Computed values

A15 Nb3Al (space group Pm-3n); OFR2; enthalpy of formation: -0.20 eV atom⁻¹ [expt.: formation enthalpy -77 kJ/mol (powder, 298 K, Knudsen effusion vapour pressure)]
bixbyite-type thulium sesquisulfide; r²SCAN+D3; a: 12.431 Å [expt.: a = 12.489 Å (diffraction)]
corundum-type Mg4O9Ta2; GGA-PBE (remark: without LO-TO splitting); highest-frequency Γ mode without LO–TO splitting: 786 cm-1 [expt.: highest zone-centre phonon 823 cm⁻¹ (powder, 84 K, Raman scattering)]
VCl3 (space group R-3); LAK; magnetic moment: 0.50 Bohr magnetons per atom
CsErSe3Zn (space group Cmcm); r²SCAN0; volume per atom: 29.9 Å³ per atom [expt.: volume 29.45 Å³/atom (153 K, diffraction)]
zinc-blende ZnSe (space group F-43m); MS2; K0: 66 GPa [expt.: bulk modulus 62.4 GPa (zincblende)]
beta-CdTeO3 (space group Pnma); GGA-PBE; a: 7.648 Å; lattice parameter b: 14.673 Å; cell parameter along the c axis: 11.259 Å [expt.: a = 7.458, b = 14.522, c = 11.046 Å (293 K, diffraction, on the paper's own axes)]
B1 rubidium bromide; BEEF-vdW; volume per atom: 44.6 Å³ per atom [expt.: volume 40.65 Å³/atom (diffraction)]